DFT results

With r²SCAN+rVV10, we obtain for PbBiO2Br (I4mm) a theoretical band gap Eg of 2.13 eV. Experimentally, PbBiO2Br (alloy, I4/mmm) has a band gap of 2.3 eV (absorption edge in diffuse reflectance at ambient pressure).

Calculations on KTlRhMo₂O₃(PO₄)₃ (No. 11) with r²SCAN+U yield a largest atom-resolved magnetic moment of 0.44 μB, a volume magnetization μ0M of 0.00 T and an energy of the lowest non-ferromagnetic order relative to the ferromagnetic state of -76.2 meV per magnetic atom.

With r²SCAN, we obtain for V₂Mo₂C₃ (No. 12) an atomic volume of 10.6 Å³/atom.

Calculations on Mo₃Ge₂ (No. 150) with r²SCAN yield a net spin moment of 0.00 μB per atom.

With r²SCAN, we obtain for Mo₃GaC₂ (No. 194) (nonmagnetic calculation) an atomic volume of 12.2 Å³/atom.

With r²SCAN+rVV10, we obtain for Ag₂InAs (No. 25) a mass per unit volume of 7.48 g/cm³, an energy above the lowest-energy combination of other phases of 28 meV/atom, a cohesive energy (E_coh) of 3.16 eV per atom and a total DOS at the Fermi energy of 0.16 per eV per atom.

With r²SCAN, we obtain for Be3WMo2N6 (P63cm) an atomic volume of 8.8 Å³/atom.

Calculations on Mg₂Fe₆Ni₆As₇ (No. 174) with r²SCAN yield a bulk modulus B of 117 GPa.

With r²SCAN, we obtain for Mn₄Rh₅C (No. 84) a mass per unit volume of 9.29 g/cm³, an energy above the lowest-energy combination of other phases of 131 meV/atom, a cohesive energy (E_coh) of 4.98 eV per atom and a total DOS at the Fermi energy of 0.65 per eV per atom.

With r²SCAN+U, we obtain for Mn2TiO6 (P42/mnm) a net spin moment of 0.00 μB per atom.

Calculations on BiMnO2F (Cm) with r²SCAN+rVV10 yield a mass per unit volume of 7.06 g/cm³ and a cohesive energy (E_coh) of 4.45 eV per atom.

Calculations on Sn(OH)Br (No. 62) with r²SCAN+rVV10 yield a mass per unit volume of 4.85 g/cm³, an energy above the lowest-energy combination of other phases of 10 meV/atom and a cohesive energy (E_coh) of 3.61 eV per atom.